DFT results

CdZn2O3 (I-4m2)
functional: HSE06@PBE
computed band gap Eg: 1.65 eV

ZnSnN2 (zinc tin nitride) (R3m)
functional: DFT-PBE
computed band gap Eg: 0.00 eV

AuBiSe2 (P3m1)
functional: hybrid DFT (HSE06)
computed band gap Eg: 0.00 eV

L10 PtFe (P4/mmm), -3% biaxial strain in the (110) plane
functional: DFT-PBEsol
remark: not the ground state
computed band gap Eg: 0.00 eV

HfZrO4 (HZO) (P-4m2)
functional: revPBE
computed band gap Eg: 4.26 eV

InBN2 (P-6m2), in the unit cell of GaBN2
functional: r²SCAN+rVV10
computed band gap Eg: 0.00 eV

Zr2Se3S (Cm), -0.5% (100) biaxial strain
functional: DFT (LDA)
remark: doubtful: the gap is so narrow that the bands may be crossed or inverted
computed band gap Eg: 0.05 eV

Cs2NaLaCl6 (cesium sodium lanthanum chloride) (P4/mmm), under 6 GPa
functional: HSE06@PBE
computed band gap Eg: 5.27 eV

ScAlO3 (scandium aluminate) (R32), +2.4% [0001] uniaxial strain
functional: hybrid DFT (HSE06)
computed band gap Eg: 6.35 eV

cubic zinc sulfide, +4.5% [110]/[001] shear strain
functional: DFT (r2SCAN)
computed band gap Eg: 2.57 eV
experiment: unstrained ZnS (zinc blende, F-43m): band gap = 3.68 eV (direct, bulk)

GeSc2Se2Te2 (P1)
functional: TPSS
computed band gap Eg: 0.00 eV

Ba2BiNbO6 (P4/mmm), under 10 GPa
functional: DFT (LDA)
computed band gap Eg: 0.00 eV
experiment: Ba2BiNbO6 (double perovskite, R-3): band gap = 2.8 eV (film, 300 K, UV-vis-NIR absorption)

FeNbS4 (P-6m2)
functional: revPBE
computed band gap Eg: 0.00 eV

InGaAsSb (Pmm2), +1.5% biaxial strain in the (001) plane
functional: DFT-PBEsol
computed band gap Eg: 0.00 eV

In2SbI (P6_3mc), -1% (0001) biaxial strain
functional: hybrid DFT (HSE06)
computed band gap Eg: 0.67 eV

NaLiVO2 (Cm), +0.75% uniaxial strain along [010]
functional: DFT-PBE
computed band gap Eg: 0.00 eV